First-principles data

Crystal, Symmetry, Case, Method, Remark, Result, lab value
NiAs-type CrSb, P63/mmc, -, PBE, -, magnetic moment 1.25 μB/atom, -
SiCO4, P2_1, -, PBEsol, -, volume 10.7 Å³/atom, -
Ti2CN, P4/mmm, -, PBE, -, elastic constant C13 124.2 GPa; elastic constant C33 543.2 GPa; elastic constant C44 191.9 GPa; Drude plasma energy (mean over directions) 5.757 eV; Drude plasma energy (in the basal plane) 5.646 eV; Drude plasma energy (along c) 5.975 eV, -
ordered In0.25Ga0.375Al0.375N, Pm, -1.5% (001) biaxial strain, HSE06@PBE, -, calculated smallest direct gap 2.207 eV, -
silicon carbide (SiC), P-6m2, -, PBEsol, -, volume 9.1 Å³/atom, "SiC (24-layer polytype, R3m): volume 10.37 Å³/atom (diffraction)"
Ta3CN2, R32, -, r2SCAN, -, density of states within about 0.2 eV of the Fermi level 0.435 states/eV per atom, -
zinc-blende GaP, F-43m, -, PBE0@PBE, -, calculated smallest direct gap 3.456 eV, smallest direct gap 2.78 eV (E0 end point of the alloy series)
CuGaSi, P4/nmm, -, PBE, -, density 5.481 g/cm³; mean distance to the nearest neighbour 2.495 Å, -
thallium indium disulfide-III, P6_3/mmc, +1% (11-20) biaxial strain, B3LYP, -, calculated smallest direct gap 2.384 eV, "unstrained TlInS2 (layered, C2/c): smallest direct gap 2.58 eV (10 K, absorption and reflection spectroscopy)"
ordered PbS0.25Se0.25Te0.5, P3m1, -, r2SCAN, -, formation energy -0.43 eV/atom, -
CdHgBeTe3, P3m1, [1-100] axis strained uniaxially by +1.5%, PBE, -, "hole mass (harmonic mean over directions) 0.122 m_e; energy relative to the unstrained cell 0.839 meV/atom; uniaxial stress, positive in tension 0.596 GPa", -
Sr2MoNbO6, P4/mmm, lattice parameters set to Sr2MoVO6 values, LDA, -, calculated band gap 0.00 eV, -
Sc2PI, Fmmm, at 3 GPa, SCAN, -, calculated band gap 0.00 eV, -
ScBiSb2Se2Te4, -, "sheet, uniaxially strained by +3% along a shortest lattice vector", LDA, doubtful, electron affinity 5.06 eV, -
TiVSi2, Immm, [001] axis strained uniaxially by +1%, PW91, -, density of states within about 0.2 eV of the Fermi level 0.645 states/eV per atom; mean Fermi velocity 4.048 10⁵ m/s, -
AgAu3S2, C2/m, -, HSE06@PBE, -, calculated smallest direct gap 1.241 eV, -